Calculated properties

Q: What does PBE+D3(BJ) give for monoclinic ordered In₀.₇₅Ga₀.₂₅Se [Pm, No. 6]?
A: The calculated E_gap is 0.30 eV.

Q: What does PBE+D3(BJ) give for a sheet of SnSSe [P63mc] (1 layer)?
A: The calculated E_gap is 0.92 eV.
Experimentally, SnSSe (alloy, P-3m1) has a band gap of 1.59 eV (nanostructure, diffuse reflectance).